DFT results

crystal; space group; system; theory; remark; result; expt.
Cu2AuAg2; Cm; -; optB88-vdW; doubtful: it includes the strain energy of another functional's geometry; formation energy from the elements 0.03 eV per atom; -
GaAlIn2P3As; Cm; (010) plane strained biaxially by +1%; PBEsol; -; lowest q = 0 optical phonon frequency ν_opt (minus sign if imaginary) 62.10 cm^-1; -
BiAl2SbO8; Immm; -; HSE06; -; "maximum zone-centre phonon frequency ω_max of the modelled cell 789.6 cm^-1; mixing energy relative to AlBiO4 and AlSbO4 in the Cmmm structure 5.811 meV atom⁻¹"; -
Hg4Mg2Se5S; Cm; (100) plane strained biaxially by +1.5%; PBEsol; -; lowest q = 0 optical phonon frequency ν_opt (minus sign if imaginary) 24.09 cm^-1; -
Mg3BN3; P4/mmm; shear strain of +1.2% between the [110] and [001] directions; HSE06; -; calculated lowest direct bandgap 1.509 eV; -
Ga3V2Ti; Cmmm; under uniaxial strain of +2.4% in the [010] direction, other dimensions fixed; PBEsol; -; "mean density of states in a window of roughly ±0.2 eV centred on EF 0.551 states/eV per atom; energy relative to the unstrained structure 4.932 meV atom⁻¹; uniaxial tensile stress (negative in compression) 4.642 GPa"; -
Ba3V2O8; R-3m; -1.5% biaxial strain in the (0001) plane; TM; -; average volume per atom 15.4 Å³ per atom; unstrained Ba3V2O8 (R-3m): volume = 15.88 Å³/atom (diffraction)
La2TeH4; R-3m; -; mBEEF; doubtful; electron band mass 0.99 m_e; -
rhombohedral TiBaO3; -; [1-100] axis strained uniaxially by -1.6%; r2SCAN; -; average volume per atom 12.9 Å³ per atom; unstrained TiBaO3 (R3m): volume = 12.83 Å³/atom (diffraction)
LaFrS2; P6_3/mmc; -; r2SCAN; without LO-TO splitting; highest phonon wavenumber at q = 0 (without LO–TO splitting) 266 cm^-1; -
WB2; R-3m; -; r2SCAN; -; "unit-cell edge length a 3.010 Å; length of lattice vector c 20.94 Å; mass per unit volume 12.46 g cm⁻³; average nearest-neighbor distance 1.935 Å"; WB2 (phase not stated): density = 13 g/cm³
VZrTa4N6; P-6; -; r2SCAN; -; "basal-plane ρe-ph at 300 K 26.66 μΩ-cm; phonon-induced electrical resistivity in the c direction at 300 K 21.99 μΩ-cm; λ 0.281; electron mean free path at 300 K 12.03 nm"; -